Computed values

compound & symmetry & system & lab value & method & remark & result \\
\hline
GaAl3P2As2 & Cmm2 & - & - & HSE06 & - & volume 21.6 Å³ per atom \\
C$_4$H$_5$N$_3$O$_2$ & P1 & under uniaxial strain of -1.5% in the [100] direction & C4H5N3O2 (P1): a = 3.898, b = 5.723, c = 6.267 Å (single crystal, 104.8 K, single-crystal X-ray diffraction, on the paper's own axes) & HSE06+D3 & - & lattice constant a 3.953 Å; lattice constant b 5.691 Å; lattice constant c 6.150 Å; density 1.578 g/cm³; mean distance to the nearest neighbour 1.169 Å; shortest distance from N to its first shell of neighbours 1.227 Å \\
C$_{17}$H$_{13}$F$_3$O$_5$S & P-1 & under 0.5 GPa pressure & C17H13F3O5S (P-1) at ambient pressure: volume = 10.85 Å³/atom (273 K, diffraction) & rVV10 & - & volume 9.7 Å³ per atom \\
Y$_4$SnS$_7$ & P-3m1 & - & - & HSE06 & - & calculated smallest direct gap 2.115 eV \\
GaTlCl$_6$ & C2 & - & - & HSE06+BSE & - & median energy of the optical transitions 8.062 eV \\
CClAs & I4mm & - & - & MACE-MPA-0+D3(BJ) (machine-learned potential) & - & energy of formation 0.91 eV per atom \\
Pd$_2$LaSb & Fm-3m & - & - & MACE-MPA-0 (machine-learned potential) & without LO-TO splitting & top optical phonon 119 cm⁻¹ \\
MnCo2 & Fd-3m & on the lattice of TiCo2 & - & r2SCAN & - & bulk modulus 187 GPa \\
vacancy-ordered double perovskite PtRb$_2$Cl$_6$ & - & (001) plane strained biaxially by -0.5% & unstrained PtRb2Cl6 (Fm-3m): volume = 26.81 Å³/atom (diffraction) & CHGNet 0.3.0 (machine-learned potential) & - & volume 29.0 Å³ per atom \\
Al$_2$GaIn$_5$N$_4$Sb$_4$ & Pm & - & - & r2SCAN & - & energy of formation 0.01 eV per atom \\
Al$_4$FeCr$_3$ & P4/mmm & - & - & r2SCAN & not the ground state & density of states within about 0.2 eV of the Fermi level 0.462 states/eV per atom; spin polarisation near the Fermi level -59.05 %; largest spin moment on one atom 2.829 μB \\
In$_3$AlY$_4$O$_{12}$ & P-1 & - & - & MACE-MPA-0 (machine-learned potential) & - & shear modulus (Hill average) 66.92 GPa; Young's modulus (Hill average) 175.9 GPa; Poisson's ratio (Hill average) 0.314; longitudinal speed of sound in a polycrystal 6.418 km/s; transverse speed of sound in a polycrystal 3.340 km/s; elastic Debye temperature 476.7 K \\